CoSbS [P213] by r2SCAN => calculated energy gap 0.81 eV [expt.: CoSbS (Pbca): band gap = 0.62 eV (single crystal, 10 K, absorption edge in optical conductivity)]
alpha-SnSe [Pnma] by vdW-DF-cx => mass density 6.26 g/cm³, energy relative to competing phases -88 meV per atom [expt.: density = 6.179 g/cm³ (273 K)]